DFT results

Formula	Space group	Case	Functional	Remark	Result	lab value
rock-salt CsCl	Fm-3m	-2% uniaxial strain along [110]	DFT-PBEsol	-	static ε_r 6	unstrained CsCl (Pm-3m): static permittivity = 7.2 (table mostly at 300 K)
Hf2Ti2CrC5	R-3m	-2% biaxial strain in the (0001) plane	DFT-PBEsol	-	relative change in the (0001) interplanar spacing 1.269 %	-
Sc2InN3	I4/mmm	-0.5% equibiaxial strain in (001)	PET-MAD-S 1.6 (machine-learned potential)	-	minimum optical phonon frequency ω_min at the Γ point (imaginary modes negative) 146.6 cm⁻¹	-
TaNbCN	Pm	-1% biaxial strain in the (001) plane	DFT-PBEsol	-	lattice parameter a 5.099 Å; cell parameter along the b axis 2.824 Å; c 6.002 Å; crystal density 11.53 g/cm^3; mean NN distance 2.210 Å; d_min(Nb–first shell) 2.204 Å	-
Ba2TiNbO6	P4/mmm	-2% uniaxial strain along [100]	vdW-DF-cx	-	atomic volume 13 Å^3/atom	-
NaCoZr2F11	C2/m	[010] axis strained by +2%, remaining dimensions unchanged	DFT-PBEsol	doubtful	elastic strain energy 2.267 meV atom⁻¹	-
rhombohedral LaFeO3	-	2 GPa	DFT-PBE	-	computed E_gap 0.8 eV	-
Zr5Te2Se2	C2/m	+2% equibiaxial strain in (100)	MACE-MPA-0 (machine-learned potential)	-	elastic strain energy 6.138 meV atom⁻¹; mean in-plane stress σ_∥ (positive = tensile) 1.973 GPa	-
Zn2BiNbN4	Pm	-	PET-OMAD-S (machine-learned potential)	-	heat of formation -0.1 eV atom⁻¹	-
rhombohedral Sb	R-3m	-1.5% biaxial strain in the (0001) plane	PET-OMAD-S (machine-learned potential)	-	atomic volume 29 Å^3/atom	unstrained Sb (R-3m): volume = 29.99 Å³/atom (78 K, diffraction)
Ce3ZrO8	C2/m	at 5 GPa	DFT-PBEsol	without LO-TO splitting	maximum zone-center phonon frequency (no LO-TO splitting) 594 cm⁻¹	-
ZrVSiN	R3m	-	DFT-PBE	-	atomic volume 14 Å^3/atom	-
Co3Ir	Pmm2	-	DFT-PBE	-	atomic volume 12 Å^3/atom	-
κ-Co3AlC	-	constrained to the Co3ZnC lattice	DFT-PBEsol	-	computed E_gap 0.0 eV	-
hexagonal GaN	-	-	DFT-PBE	-	computed E_gap 1.7 eV	band gap = 3.5 eV (wurtzite)
CuInSn	I4mm	-	DFT-PBE	doubtful: it includes the strain energy of another functional's geometry	heat of formation 0.1 eV atom⁻¹	-